First-principles data

We ran r2SCAN on TiNaCsO3 (Cmcm) and found that its volume is 16 Å3/atom. We ran r²SCAN+rVV10 on RbKBiAs (P212121) and found that its volume is 37 Å3/atom. When PdAgF4 (P21/c) is calculated with r2SCAN, the volume is 13 Å3/atom. We ran r2SCAN on BaZn2Sn2 (P4/nmm) and found that its volume is 26 Å3/atom. Experiment gives it a volume of 24.92 Å³/atom (diffraction).